Computed values

## ordered Cs$_{0.4}$Li$_{0.6}$Br in #12
the RPA on the volume (on r2SCAN's orbitals) results
RPA equilibrium volume: 30.19 Å3/atom

## potassium silver lead oxide (K$_{2}$Ag$_{3}$Pb$_{2}$O$_{6}$) in #162
the RPA on the volume (on r2SCAN's orbitals) results
RPA equilibrium volume: 16.88 Å3/atom

## Li2In(HPO4)(PO4) in P21
the RPA on the volume (on r2SCAN's orbitals) results
RPA equilibrium volume: 10.74 Å3/atom

## ThRuSi3 in I4mm
the RPA on the volume (on r2SCAN's orbitals) results
RPA equilibrium volume: 17.66 Å3/atom

## Na$_{2}$SO$_{4}$-II
the RPA on the volume (on PBEsol's orbitals) results
RPA equilibrium volume: 12.38 Å3/atom
experimental value: Na2SO4 (Cmcm): volume = 12.57 Å³/atom (diffraction)

## Li2MgH4 in Pbam
the RPA on the volume (on r2SCAN's orbitals) results
RPA equilibrium volume: 9.28 Å3/atom

## ThCN in #12
the RPA on the volume (on r2SCAN's orbitals) results
RPA equilibrium volume: 16.88 Å3/atom

## potassium copper zinc telluride (KCuZnTe$_{2}$) in #119
the RPA on the volume (on r2SCAN's orbitals) results
RPA equilibrium volume: 27.09 Å3/atom